Task: estimate the r2SCAN0 result for beta-K3AlF6 (I4/m).
Answer: lattice parameter a 13.210 Å and lattice parameter c 8.532 Å

In experiments on CrCl3 (C2/m), a = 5.967, b = 10.332, c = 6.131 Å (single crystal, 293 K, single-crystal X-ray diffraction, on the paper's own axes).
Task: estimate the HSE06+D3 result for chromium trichloride (C2/m, monoclinic) (remark: D3 may have made this false).
Answer: lattice parameter a 5.924 Å, lattice constant b 10.259 Å, lattice parameter c 6.018 Å and interaxial angle β 108.61 deg